Computed values

When Mo3Er2Si4 [P2_1/c] is calculated with DFT (r2SCAN), the volume per atom is 16.5 A^3/atom.
When Ca2Hf7O16 [R-3] is calculated with hybrid DFT (HSE06), the volume per atom is 12.2 A^3/atom. When Ca2Hf7O16 (R-3) is measured, the volume is 12.21 Å³/atom (diffraction).
We ran DFT (r2SCAN) on Co5Ni2 [C2/m] and found that its volume per atom is 10.7 A^3/atom.
When Ti2Ge [P63/mmc] is calculated with DFT (r2SCAN), the volume per atom is 15.6 A^3/atom.
When CdRbBr3 [Pnma] is calculated with DFT (r2SCAN), the volume per atom is 32.0 A^3/atom.
When TlAgSe [Pnma] is calculated with r2SCAN+rVV10, the volume per atom is 24.2 A^3/atom. In experiments on it, the volume is 25.11 Å³/atom (diffraction).
When BaGeO3 [P2_12_12_1] is calculated with DFT (r2SCAN), the volume per atom is 17.1 A^3/atom.
When Y2Zr2N3 [C2/m] is calculated with DFT (r2SCAN), the volume per atom is 15.5 A^3/atom.
When FeAg24P23S24 [Cm] is calculated with DFT (r2SCAN), the volume per atom is 20.8 A^3/atom.
When Zn2Au4Ag5 [C2/m] is calculated with DFT (r2SCAN), the volume per atom is 16.8 A^3/atom.
We ran DFT (r2SCAN) on AlInAg2Te4 [I-4] and found that its volume per atom is 32.4 A^3/atom.
When Ru2NbAl [Fm-3m] is calculated with r2SCAN+rVV10, the volume per atom is 14.5 A^3/atom. When it is measured, the volume is 14.43 Å³/atom (diffraction).
When TbNaP2S6 [P-1] is calculated with DFT (r2SCAN), the volume per atom is 22.8 A^3/atom.
We ran DFT (r2SCAN) on NiAs-type MnSb and found that its volume per atom is 21.7 A^3/atom. Experiment gives MnSb (P63/mmc) a volume of 21.57 Å³/atom (diffraction).
When HfZr2Ni [Cmcm] is calculated with DFT (r2SCAN), the volume per atom is 19.6 A^3/atom.
We ran DFT (r2SCAN) on Pd8Ga2Te [P4/mmm] and found that its volume per atom is 15.9 A^3/atom.
When ZnCoF6 [R-3] is calculated with hybrid DFT (HSE06), the volume per atom is 13.2 A^3/atom.
We ran DFT (r2SCAN) on Ti2ZnCaO6 [R3] and found that its volume per atom is 11.1 A^3/atom.
We ran DFT (r2SCAN) on Sn9Au7Sr4 [P-4m2] and found that its volume per atom is 25.8 A^3/atom.
We ran DFT (r2SCAN) on WTa5 [C2/m] and found that its volume per atom is 17.6 A^3/atom.
We ran r2SCAN+rVV10 on Ac4TlTe3 [I4/mmm] and found that its volume per atom is 37.9 A^3/atom.
When ZrPbTl2Se4 [C2/c] is calculated with DFT (r2SCAN), the volume per atom is 28.8 A^3/atom. Experiment gives ZrPbTl2Se4 (C2/c) a volume of 27.93 Å³/atom (296 K, diffraction).
When ZnMg2O3 [Cmcm] is calculated with hybrid DFT (HSE06), the volume per atom is 11.1 A^3/atom.
We ran DFT-PBEsol on CdHgTe2 [P-4m2] and found that its volume per atom is 34.3 A^3/atom.